DFT results

InGa3Sb3As (Pmm2), +1.5% uniaxial strain along [100], other dimensions held by DFT-r2SCAN → lowest optical phonon at the zone centre (negative if imaginary) 44.75 cm⁻¹
RuRh4Ti5 (P4/mmm) by DFT-PBEsol → density of states within about 0.2 eV of the Fermi level 1.173 states/eV per atom, elastic constant C11 218.8 GPa, elastic constant C12 237.8 GPa, elastic constant C13 180.6 GPa, elastic constant C33 283.5 GPa, elastic constant C44 67.15 GPa
BaSrLa4Cd2O10 (I422, #97) by r²SCAN+D3(BJ)-ATM → volume 16.0 Å³/atom
Mg-W-Rh compound MgWRh2 (P4/mmm, #123), biaxially strained by +4.5% in the (100) plane, cell otherwise fixed by DFT-r2SCAN → lowest optical phonon at the zone centre (negative if imaginary) 108.7 cm⁻¹
ordered Mg0.5Zn0.5O (P-4m2, #115) by PET-OMAD-S (machine-learned potential) → bulk modulus 129 GPa
Mo-Rh-Pt compound Mo3Rh2Pt (P4/mmm, #123) by r²SCAN+SOC → density of states within about 0.2 eV of the Fermi level 0.558 states/eV per atom
Fe-Ru-Al compound FeRuAl4 (Cmmm, #65) by PET-OMAD-S (machine-learned potential) → volume 13.1 Å³/atom
sodium scandium oxide NaScO2 (I41/amd, #141) by HSE06+BSE → refractive index at 589 nm with excitons 2.115
InGa4As2N2Sb (Cm, #8) by PET-OMAD-S (machine-learned potential) → volume 19.3 Å³/atom
cesium zinc indium chloride CsZnInCl6 (P312, #149) by DFT-PBEsol (remark: doubtful) → hole mass (harmonic mean over directions) 2.976 m_e
Ru-Pd compound RuPd5 (P-62m, #189), uniaxial strain ∥ [11-20]: +3% by MACE-MPA-0 (machine-learned potential) → volume 15.3 Å³/atom
Sc-Li-Zn-Al compound ScLiZnAl (F-43m, #216) by PBEsol+SOC → density of states within about 0.2 eV of the Fermi level 0.380 states/eV per atom, mean Fermi velocity 5.745 10⁵ m/s, shear modulus (Hill average) 49.81 GPa, Young's modulus (Hill average) 122.0 GPa, elastic constant C11 116.2 GPa, elastic constant C12 52.53 GPa
CsRb3K2Tl2Te4 (Pm, #6) by DFT-PBEsol → formation energy -0.77 eV/atom
Mg-Au-In compound Mg3Au2In (P4/mmm, #123) by DFT-PBEsol (remark: without LO-TO splitting) → highest zone-center phonon frequency 260 cm-1
beryllium cadmium sulfide BeCd3S4 (P-43m, #215), biaxial ε∥ = +1%, (001) plane by M08-HX → calculated smallest direct gap 4.812 eV
indium gallium yttrium nitride InGaY2N4 (R3m, #160), uniaxial strain ∥ [11-20]: +2.4% by DFT-r2SCAN (remark: doubtful) → mean electronic relative permittivity 6.900, long-wavelength refractive index (mean over directions) 2.627
β-indium monoselenide, uniaxial strain ∥ [11-20]: +1% by HSE06+D3 → volume 30.4 Å³/atom
n = 2 Ruddlesden–Popper Sr3Ti2O7 by DFT-PBEsol → calculated band gap 1.89 eV; vs experiment: band gap = 3.44 eV (powder, 295 K, diffuse reflectance)
Cu2ZnSiS2Se2 (Fmm2, #42), biaxial ε∥ = -1%, (001) plane by DFT-PBEsol → lowest optical phonon at the zone centre (negative if imaginary) 68.92 cm⁻¹
Sr-Mg-Cd-Zn compound SrMgCd2Zn2 (P-3m1, #164) by DFT-PBEsol → volume 22.6 Å³/atom
InGa4PAs4 (Cm) by DFT-HSE06 → mean distance from Ga to its 4 nearest neighbours 2.452 Å
aluminum tin selenide Al2SnSe (I-42d, #122), biaxial ε∥ = +1%, (110) plane by evGW0@r²SCAN → calculated band gap 1.66 eV
Rh-Ni compound Rh4Ni (I4/m, #87), at 5 GPa by DFT-r2SCAN → volume 12.9 Å³/atom
potassium nitrite (C2, #5) by DFT-r2SCAN → calculated smallest direct gap 2.961 eV